optB86b-vdW predicts that Ta4Mn (space group No. 87) has a computed E_g of 0.00 eV.
r2SCAN predicts that Sr2Ca2P2Se (space group No. 139) (under 1 GPa) has a computed E_g of 1.11 eV.
HSE06 gives Mg2Zn6SeSTe6 (space group No. 8) a computed E_g of 2.22 eV.
PBEsol gives FeCoNi3 (space group No. 160) (under 16 GPa) a computed E_g of 0.00 eV.
PBEsol+SOC predicts that MgZrAu (space group P4/nmm) has a computed E_g of 0.00 eV.
In experiments on AgGaSe2 (I-42d) at ambient pressure, the band gap is 1.8 eV (powder, optical band gap). HSE06 gives chalcopyrite silver gallium selenide (space group No. 122) (under 2 GPa) a computed E_g of 1.51 eV.
HSE06+D3(BJ) gives ZrSn3S5Te3 (space group No. 156) (under 0.5 GPa) a computed E_g of 0.00 eV.
HSE06 gives Pb2Sn4Zn2SeS7 (space group P1) a computed E_g of 1.59 eV.
PBEsol predicts that B5NAs4 (space group No. 160) has a computed E_g of 0.00 eV.
In experiments on Mg0.25Zn0.75O (alloy, P63mc), the band gap is 3.83 eV (film, optical absorption). r2SCAN gives ordered Mg0.25Zn0.75O (space group No. 8) a computed E_g of 1.81 eV.
PBEsol predicts that Zr4Ti4Ag3Au (space group No. 107) has a computed E_g of 0.00 eV.
r2SCAN predicts that Pb4TiRuO8 (space group No. 65) has a computed E_g of 0.00 eV.
SOGGA predicts that Ta2Nb4As3P3 (space group No. 8) has a computed E_g of 0.00 eV.
HSEsol predicts that MgZn2S3 (space group No. 164) has a computed E_g of 1.19 eV.
HSE06 predicts that MnP-type zirconium monotelluride (+3% shear deformation between [010] and [001]) has a computed E_g of 0.00 eV.
r²SCAN0 gives MnHfF6 (space group Fm-3m) (spins up-up-down-down) a computed E_g of 7.31 eV.